Computed values

Calculations on Bi4STe5 (space group Cm) with HSE06+D3(BJ) yield a theoretical band gap of 0.89 eV.
Calculations on Fe5Sn (space group P-3m1) (under biaxial strain of -1.5% in the (0001) plane) with r²SCAN yield a theoretical band gap of 0.00 eV.
With PBEsol+DMFT, we obtain for HfVSn2S8 (space group P3m1) a theoretical band gap of 0.00 eV.
Calculations on Hf2CrMn (space group Fm-3m) (-1% uniaxial strain along [111]) with HSE yield a theoretical band gap of 0.00 eV.
Calculations on CaCu2O3 (space group Pmmn) (+0.5% biaxial strain in the (001) plane) with PBEsol+DMFT yield a theoretical band gap of 1.89 eV.
With HSE, we obtain for chalcopyrite silver aluminum diselenide (space group I-42d) (under uniaxial strain of +0.8% in the [110] direction) a theoretical band gap of 2.35 eV. Experiment gives unstrained AgAlSe2 (I-42d) a band gap of 2.55 eV.
Calculations on C20F14N4 (space group P-1) (at p = 3 GPa) with DD-RSH-CAM yield a theoretical band gap of 3.82 eV.
Calculations on CaGe4O9 (space group C2) with HSE yield a theoretical band gap of 5.14 eV.
With r²SCAN, we obtain for Au2CuSn (space group Fm-3m) (at p = 2 GPa) a theoretical band gap of 0.00 eV.
With r²SCAN+D4, we obtain for SiSe2 (silicon(IV) selenide) (space group P-3m1) a theoretical band gap of 0.74 eV. Experimentally, SiSe2 (phase not stated) has a band gap of 2.4 eV.
With GGA-PBEsol, we obtain for BaTiSe3 (barium titanium selenide) (space group P3m1) ([0001], [11-20] shear strain component = +1.5%) a theoretical band gap of 0.50 eV. When unstrained BaTiSe3 (P31c) is measured, the band gap is 0.2 eV (lowest absorption edge in polarised infrared transmission).
Calculations on HgPbSeTe (space group R3m) with HSEsol yield a theoretical band gap of 0.48 eV.